Calculated properties

Ti₃NbMo₅ [Imm2, orthorhombic] by PET-MAD-S 1.6 (machine-learned potential) -> G_Hill 47.62 GPa, VRH Young's modulus 129.2 GPa, frequency of the highest optical mode at Γ in the computed cell 261.9 cm-1, E_mix (ref. Nb₄Mo₅ and Ti₄Mo₅, both I4/mmm) -7.228 meV atom⁻¹, polycrystalline Poisson's ratio ν (Hill average) 0.357, longitudinal sound speed in the polycrystalline material 5.126 km s⁻¹
RhCu4Al5 [P4/m] by PET-MAD-S 1.6 (machine-learned potential) -> G_Hill 50.87 GPa, VRH Young's modulus 135.0 GPa, C11 207.4 GPa, C12 62.01 GPa, C13 118.7 GPa, C33 154.5 GPa
Mg₂Hg₆SeSTe₆ [Pm, monoclinic] by MACE-MPA-0 (machine-learned potential) -> G_Hill 14.25 GPa, VRH Young's modulus 37.67 GPa, frequency of the highest optical mode at Γ in the computed cell 237.6 cm-1, E_mix (ref. MgHg₃SeTe₃ and MgHg₃STe₃, both R3m) -2.499 meV atom⁻¹, polycrystalline Poisson's ratio ν (Hill average) 0.322, longitudinal sound speed in the polycrystalline material 2.898 km s⁻¹
NiSiO3 [C2/c] by rigid-ion Morse (force field) -> G_Hill 56.80 GPa, VRH Young's modulus 142.7 GPa, polycrystalline Poisson's ratio ν (Hill average) 0.256, longitudinal sound speed in the polycrystalline material 6.508 km s⁻¹, polycrystalline transverse sound velocity 3.729 km s⁻¹, Debye characteristic temperature from elastic data 555.3 K
Hf₃Ni₂Si₂Ge₂ [Cm, monoclinic] by PET-OMat-S (machine-learned potential) -> G_Hill 53.60 GPa, VRH Young's modulus 143.6 GPa, frequency of the highest optical mode at Γ in the computed cell 425.4 cm-1, E_mix (ref. Hf₃Ni₂Si₄ and Hf₃Ni₂Ge₄, both C2/m) 14.99 meV atom⁻¹, polycrystalline Poisson's ratio ν (Hill average) 0.340, longitudinal sound speed in the polycrystalline material 4.694 km s⁻¹
AgAlSiTe₃Se [P1, triclinic] by MACE-MPA-0 (machine-learned potential) -> G_Hill 15.39 GPa, VRH Young's modulus 39.30 GPa, frequency of the highest optical mode at Γ in the computed cell 351.7 cm-1, E_mix (ref. AgAlSiTe₄ and AgAlSiSe₄, both I4̄) 6.701 meV atom⁻¹, polycrystalline Poisson's ratio ν (Hill average) 0.277, longitudinal sound speed in the polycrystalline material 3.193 km s⁻¹
CdPbAsP [Cc, monoclinic] by PET-OMat-S (machine-learned potential) -> G_Hill 19.52 GPa, VRH Young's modulus 51.12 GPa, polycrystalline Poisson's ratio ν (Hill average) 0.309, longitudinal sound speed in the polycrystalline material 3.435 km s⁻¹, polycrystalline transverse sound velocity 1.805 km s⁻¹, Debye characteristic temperature from elastic data 194.6 K
HfV₆Ge₆ [P6/mmm, hexagonal] by PET-MAD-S 1.6 (machine-learned potential) -> G_Hill 107.8 GPa, VRH Young's modulus 261.4 GPa, C11 319.9 GPa, C12 112.6 GPa, C13 63.41 GPa, C33 262.9 GPa
Cu3AgSi2S2Se4 [P1] by PET-OMAD-S (machine-learned potential) -> G_Hill 25.01 GPa, VRH Young's modulus 67.02 GPa, frequency of the highest optical mode at Γ in the computed cell 444.8 cm-1, E_mix (ref. Cu₂SiSSe₂ and Ag₂SiSSe₂, both Cmc21) 7.561 meV atom⁻¹, polycrystalline Poisson's ratio ν (Hill average) 0.340, longitudinal sound speed in the polycrystalline material 4.489 km s⁻¹
Mg3ScNi4 [P4/mmm] by MACE-MPA-0 (machine-learned potential) -> G_Hill 39.10 GPa, VRH Young's modulus 102.1 GPa, C11 118.1 GPa, C12 78.63 GPa, C13 69.49 GPa, C33 116.3 GPa
PdAu₂Cu₂Zn₂ [C2/m, monoclinic] by PET-OMAD-S (machine-learned potential) -> G_Hill 32.72 GPa, VRH Young's modulus 91.42 GPa, polycrystalline Poisson's ratio ν (Hill average) 0.397, longitudinal sound speed in the polycrystalline material 3.869 km s⁻¹, polycrystalline transverse sound velocity 1.600 km s⁻¹, Debye characteristic temperature from elastic data 223.3 K
Ca₂Ti₂SnO₈ [C2/m, monoclinic] by SevenNet-0 (machine-learned potential) -> G_Hill 40.19 GPa, VRH Young's modulus 107.9 GPa, polycrystalline Poisson's ratio ν (Hill average) 0.342, longitudinal sound speed in the polycrystalline material 6.410 km s⁻¹, polycrystalline transverse sound velocity 3.140 km s⁻¹, Debye characteristic temperature from elastic data 443.8 K
Cd₂Hg₂S₃Se [Pm, monoclinic] by r²SCAN -> G_Hill 15.37 GPa, VRH Young's modulus 42.34 GPa, polycrystalline Poisson's ratio ν (Hill average) 0.377, longitudinal sound speed in the polycrystalline material 3.530 km s⁻¹, polycrystalline transverse sound velocity 1.569 km s⁻¹, Debye characteristic temperature from elastic data 176.5 K
Ni₃Cu₂Al₃ [P1̄, triclinic] by PET-OMat-S (machine-learned potential) -> G_Hill 55.19 GPa, VRH Young's modulus 147.3 GPa, polycrystalline Poisson's ratio ν (Hill average) 0.335, longitudinal sound speed in the polycrystalline material 5.814 km s⁻¹, polycrystalline transverse sound velocity 2.897 km s⁻¹, Debye characteristic temperature from elastic data 421.2 K
Rb2LiIrH6 [P-3m1] by GGA-PBEsol -> G_Hill 10.04 GPa, VRH Young's modulus 25.09 GPa, C11 36.65 GPa, C12 12.01 GPa, C13 -2.53 GPa
ordered In₀.₂Al₀.₈P [Cm, monoclinic] by GGA-PBEsol -> G_Hill 42.57 GPa, VRH Young's modulus 109.0 GPa, polycrystalline Poisson's ratio ν (Hill average) 0.280, theoretical Vickers hardness (Hv, empirical model) 6.428 GPa
Sc₈C₄N [R3̄m, rhombohedral] by MACE-MPA-0 (machine-learned potential) -> G_Hill 66.25 GPa, VRH Young's modulus 165.3 GPa, C11 216.7 GPa, C12 68.90 GPa, C13 61.00 GPa, C33 174.6 GPa
CsKH₂Br₄ [I422, tetragonal] by vdW-DF3-opt2 -> G_Hill 4.93 GPa, VRH Young's modulus 13.22 GPa, frequency of the highest optical mode at Γ in the computed cell 903.9 cm-1, E_mix (ref. KHBr₂ and CsHBr₂, both I4/mcm) 16.32 meV atom⁻¹, polycrystalline Poisson's ratio ν (Hill average) 0.340
ordered Hf₀.₆Ti₀.₄S₂ [C2/m, monoclinic] by PET-MAD-S 1.6+D3(BJ) (machine-learned potential) -> G_Hill 24.43 GPa, VRH Young's modulus 60.54 GPa, polycrystalline Poisson's ratio ν (Hill average) 0.239
LiPoO₂Br [P2₁/m, monoclinic] by GGA-PBEsol -> G_Hill 18.81 GPa, VRH Young's modulus 48.56 GPa, polycrystalline Poisson's ratio ν (Hill average) 0.291, longitudinal sound speed in the polycrystalline material 3.293 km s⁻¹, polycrystalline transverse sound velocity 1.789 km s⁻¹
Sc₆AgTe₂ [P6̄2m, hexagonal] by PET-OMat-S (machine-learned potential) -> G_Hill 33.39 GPa, VRH Young's modulus 86.51 GPa, C11 112.6 GPa, C12 59.96 GPa, C13 51.43 GPa, C33 90.10 GPa
ZrSe₂Br₂ [P1̄, triclinic] by PET-MAD-S 1.6+D3(BJ) (machine-learned potential) -> G_Hill 13.93 GPa, VRH Young's modulus 34.56 GPa, polycrystalline Poisson's ratio ν (Hill average) 0.241
Ta₅W₄Pt [P4/mmm, tetragonal] by MACE-MPA-0 (machine-learned potential) -> G_Hill 92.38 GPa, VRH Young's modulus 249.4 GPa, C11 427.6 GPa, C12 204.8 GPa, C13 206.5 GPa, C33 402.8 GPa
Hf₂MoSi₂ [P4/mbm, tetragonal] by PET-MAD-S 1.6 (machine-learned potential) -> G_Hill 121.6 GPa, VRH Young's modulus 291.6 GPa, C11 336.3 GPa, C12 91.53 GPa, C13 81.95 GPa, C33 275.6 GPa
HgZn₂CdS₄ [Pm, monoclinic] by Stillinger-Weber (force field) -> G_Hill 33.07 GPa, VRH Young's modulus 87.57 GPa, frequency of the highest optical mode at Γ in the computed cell 448.8 cm-1, E_mix (ref. HgZn₃S₄ and HgCd₃S₄, both Amm2) 15.05 meV atom⁻¹, polycrystalline Poisson's ratio ν (Hill average) 0.324, longitudinal sound speed in the polycrystalline material 4.880 km s⁻¹
marcasite FeS2 [Pnnm] by r²SCAN -> G_Hill 136.3 GPa, VRH Young's modulus 316.2 GPa, polycrystalline Poisson's ratio ν (Hill average) 0.160, longitudinal sound speed in the polycrystalline material 8.268 km s⁻¹, polycrystalline transverse sound velocity 5.259 km s⁻¹, Debye characteristic temperature from elastic data 723.4 K [experiment: FeS2 (Pa-3): Poisson's ratio = 0.16 (295 K, Voigt-Reuss-Hill average of measured elastic constants), Debye temperature = 637 K; FeS2 (pyrite, Pa-3): shear modulus = 132.5 GPa, Young's modulus = 286.8 GPa (298 K, average value), longitudinal speed of sound = 8000 m/s (average for the mineral), transverse speed of sound = 5.05 km/s (mean value for mineral)]
Zn₅TeS₂Se₂ [P1, triclinic] by PET-MAD-S 1.6 (machine-learned potential) -> G_Hill 30.18 GPa, VRH Young's modulus 77.94 GPa, frequency of the highest optical mode at Γ in the computed cell 301.3 cm-1, E_mix (ref. Zn₅S₃Se₂ and Zn₅Te₃Se₂, both C2) 15.30 meV atom⁻¹, polycrystalline Poisson's ratio ν (Hill average) 0.291, longitudinal sound speed in the polycrystalline material 4.525 km s⁻¹
Ca₆TaO₈ [Fm3̄m, cubic] by MACE-MPA-0 (machine-learned potential) -> G_Hill 62.26 GPa, VRH Young's modulus 149.9 GPa, C11 154.8 GPa, C12 49.00 GPa, C44 69.41 GPa, polycrystalline Poisson's ratio ν (Hill average) 0.204
Ta₂TeSe₂ [Pm, monoclinic] by PET-OMat-S (machine-learned potential) -> G_Hill 24.63 GPa, VRH Young's modulus 58.96 GPa, frequency of the highest optical mode at Γ in the computed cell 255.3 cm-1, polycrystalline Poisson's ratio ν (Hill average) 0.197, longitudinal sound speed in the polycrystalline material 2.644 km s⁻¹, polycrystalline transverse sound velocity 1.625 km s⁻¹
TaAu₂Cu [P4/mmm, tetragonal] by PET-OMat-S (machine-learned potential) -> G_Hill 46.14 GPa, VRH Young's modulus 125.9 GPa, C11 200.1 GPa, C12 124.7 GPa, C13 140.3 GPa, C33 176.0 GPa
ordered Ta₀.₅Nb₀.₅Mo₅ [C2/m, monoclinic] by PET-MAD-S 1.6 (machine-learned potential) -> G_Hill 89.51 GPa, VRH Young's modulus 228.8 GPa, frequency of the highest optical mode at Γ in the computed cell 223.2 cm-1, E_mix (ref. TaMo₅ and NbMo₅, both P3̄m1) -0.653 meV atom⁻¹, polycrystalline Poisson's ratio ν (Hill average) 0.278, longitudinal sound speed in the polycrystalline material 5.230 km s⁻¹
Ba₄Ru₄As₃PF₄ [I4mm, tetragonal] by PET-MAD-S 1.6 (machine-learned potential) -> G_Hill 37.77 GPa, VRH Young's modulus 95.88 GPa, frequency of the highest optical mode at Γ in the computed cell 355.8 cm-1, E_mix (ref. BaRuPF and BaRuAsF, both P4/nmm) -2.292 meV atom⁻¹, polycrystalline Poisson's ratio ν (Hill average) 0.269, longitudinal sound speed in the polycrystalline material 4.273 km s⁻¹